Computed values

Q: What does r²SCAN+U+rVV10 give for Br6 Li1 Mn1 Ru1 (space group P-1)?
A: The largest atomic moment is 4.50 μB, the magnetisation is 0.00 T and the lead of parallel spins over the best other order is -3 meV per magnetic atom.

Task: estimate the r2SCAN meta-GGA result for UCoGa (space group P-62m).
Answer: largest atomic moment 1.81 μB, magnetisation 0.37 T and size of the spin polarisation at Fermi level 6 %
In the lab, it shows a saturation moment per atom of 0.1867 μB (1.8 K, spontaneous magnetisation along c).

Task: estimate the r2SCAN meta-GGA result for As1 S1 Th1 (space group P4/nmm).
Answer: formation energy -1.76 eV/atom

Q: What does r2SCAN meta-GGA give for Cu1 K2 O2 (space group Immm)?
A: The density is 3.78 g/cm³ and the cohesive energy is 3.40 eV/atom.

Task: estimate the r2SCAN meta-GGA result for Ag2 Al1 F6 Na1 (space group Fm-3m).
Answer: shear modulus 28.7 GPa and Young's modulus 76 GPa

Task: estimate the r²SCAN+U result for Pb2ZrVO6 (space group I4mm).
Answer: lead of parallel spins over the best other order -6 meV per magnetic atom

Q: What does HSE06 hybrid DFT give for NaSmS2 (space group P-3m1) (remark: 4f levels left out)?
A: The theoretical least direct gap is 3.56 eV.

Q: What does r²SCAN+rVV10 give for LiC4N3 (space group C2/m) (no spin)?
A: The density is 1.50 g/cm³ and the cohesive energy is 5.73 eV/atom.

Q: What does r²SCAN+U give for F5 Fe1 Ra1 (space group P21)?
A: The formation energy is -3.33 eV/atom.

Task: estimate the GGA-PBE result for epsilon-titanium monoxide.
Answer: magnetic moment 0.00 μB/atom

Task: estimate the r2SCAN meta-GGA result for F6 Pd1 Sn1 (space group R-3).
Answer: density 4.99 g/cm³, energy above competing phases -58 meV/atom and cohesive energy 3.81 eV/atom

Q: What does r²SCAN+rVV10 give for Au1 Bi1 K2 Rb2 (space group P-6m2)?
A: The magnetic moment is 0.00 μB/atom.

Task: estimate the the Bethe-Salpeter equation (on r²SCAN's bands) result for C1 Cl3 I6 (space group Cm) (gap: HSE06).
Answer: binding energy of the lowest singlet exciton by the Bethe-Salpeter equation 0.525 eV and height of the lowest singlet exciton above the lowest triplet 368.6 meV

Task: estimate the HSE06 hybrid DFT result for cubic rubidium hexafluorogermanate.
Answer: theoretical least direct gap 8.64 eV, density 3.64 g/cm³ and energy above competing phases -66 meV/atom

Q: What does the RPA on formation and cohesion (on PBEsol's orbitals) give for Ge3 Sc1 Y1 (space group C2221)?
A: The formation energy by the RPA is -0.71 eV per atom and the cohesive energy by the RPA is 4.43 eV per atom.

Task: estimate the r2SCAN meta-GGA result for Ni3 Ti1 (space group P63/mmc) (no spin).
Answer: density 8.16 g/cm³, cohesive energy 5.11 eV/atom and states at Fermi level 0.276 per eV per atom

Task: estimate the r²SCAN+U result for Cl4 Mn1 Na2 (space group Pbam).
Answer: largest altermagnetic splitting 0.03 eV and lead of the best altermagnetic order over the best other 0.0 meV per magnetic atom

Task: estimate the PBEsol+U+V (U and V by linear response) result for Ag1 Cl3 Mn1 (space group R3c) (element: Mn).
Answer: largest moment of an atom by PBEsol+U+V 4.48 μB

Task: estimate the r²SCAN+rVV10 result for Br6 Rb1 Sb1 (space group R-3).
Answer: magnetic moment 0.00 μB/atom

Q: What does r2SCAN meta-GGA give for Heusler Ru2TiAl?
A: The density is 8.30 g/cm³, the energy above competing phases is -3 meV/atom, the cohesive energy is 6.05 eV/atom and the states at Fermi level is 0.88 per eV per atom.

Task: estimate the GGA-PBE result for samarium chromite (space group Imma).
Answer: density 7.27 g/cm³
Experiment gives SmCrO3 (perovskite, Pnma) a density of 7.352 g/cm³ (from unit-cell volume).

Q: What does r²SCAN+rVV10 give for I6 Ra1 Si1 (space group C2/c)?
A: The theoretical band gap is 0.94 eV.

Task: estimate the r2SCAN meta-GGA result for H6 La1 Ni5 (space group P3m1).
Answer: volume 8.6 Å³/atom

Q: What does G₀W₀@HSE06 give for Cr1 F6 Mg1 (space group R-3)?
A: The least direct gap within one spin by G0W0 from HSE06 is 5.32 eV, the splitting of the conduction edge between the spins by G0W0 from HSE06 is 1.24 eV, the band gap by G0W0 from HSE06 is 5.17 eV and the splitting of the valence edge between the spins by G0W0 from HSE06 is 1.73 eV.